First-principles data

HSE12 gives Ga6AlP5As2 (R3m) a calculated band gap of 2.28 eV.
DFT-HSE06 predicts that Ba2SrPbTe3S (Pm) has a calculated band gap of 2.63 eV.
HSE03 gives RbSiH2 (C2) (+2% biaxial strain in the (100) plane) a calculated band gap of 2.66 eV.
DFT-HSE06 predicts that Ti3Ir2AuGa2Al (Amm2) has a calculated band gap of 0.00 eV.
DFT-HSE06 predicts that CdZnSSe (Pmm2) (+2.4% biaxial strain in the (001) plane, other dimensions held) has a calculated band gap of 1.90 eV. In experiments on Cd0.5Zn0.5S0.5Se0.5 (wurtzite, P63mc), the band gap is 2.43 eV (film, 300 K, optical transmission).
SOGGA11 predicts that Cd3HgSTe3 (P3m1) (-1% uniaxial strain along [11-20]) has a calculated band gap of 0.67 eV.
evGW0@r2SCAN gives Ca2AgO6I (R3) (+3% uniaxial strain along [1-100]) a calculated band gap of 3.65 eV.
HSE12s predicts that W2SeS2Te (Cm) (-0.5% uniaxial strain along [001]) has a calculated band gap of 0.80 eV.
DFT (LDA) predicts that NbMoSi (Fmmm) has a calculated band gap of 0.00 eV.
DFT (LDA) gives Ge6SiC (P3m1) (-1.5% biaxial strain in the (0001) plane) a calculated band gap of 0.00 eV.
DFT-PBEsol gives delta-molybdenum mononitride (P63mc) a calculated band gap of 0.00 eV. In experiments on it, the band gap is 0 eV (a metal, no gap).
sX-LDA predicts that MgZn2N2 (P-3m1) (+2% biaxial strain in the (0001) plane) has a calculated band gap of 1.13 eV.
rev-vdW-DF2 predicts that NaSrZnBi (F-43m) has a calculated band gap of 0.29 eV.
PBEsol+DMFT gives MnRhBi (F-43m) a calculated band gap of 0.00 eV.
B1WC gives γ-indium(II) selenide (at 3 GPa) a calculated band gap of 1.18 eV. When InSe (γ, R3m) at ambient pressure is measured, the band gap is 1.25 eV (single crystal, 298 K, PL peak energy, exfoliated multilayer flake about 20 nm thick, photoluminescence).
DFT-HSE06 gives aluminium selenide (Imm2) a calculated band gap of 2.49 eV. In experiments on Al2Se3 (α), the band gap is 3.1 eV.
DFT-r2SCAN gives ZnGaAlSeTe3 (P1) (on the lattice of ZnInAlSeTe3) a calculated band gap of 1.80 eV.
HISS+SOC gives ScBiO3 (Cc) a calculated band gap of 3.97 eV.
DFT-HSE06 gives LiZrIrPb (F-43m) a calculated band gap of 2.01 eV.
TASK predicts that Sc2Te (P63mc) has a calculated band gap of 0.00 eV.
B3PW91 gives Si2N2O (Cmc21) (-4.5% biaxial strain in the (010) plane, other dimensions held) a calculated band gap of 7.78 eV.
HSEsol gives Sc2GaN3 (Immm) a calculated band gap of 1.89 eV.
DFT-HSE06 predicts that SnGeSiO6 (P312) has a calculated band gap of 4.30 eV.
GW (G0W0@HSE06) predicts that zinc(II) oxide (P3m1) has a calculated band gap of 3.06 eV. When ZnO (P63mc) is measured, the band gap is 3.37 eV (300 K).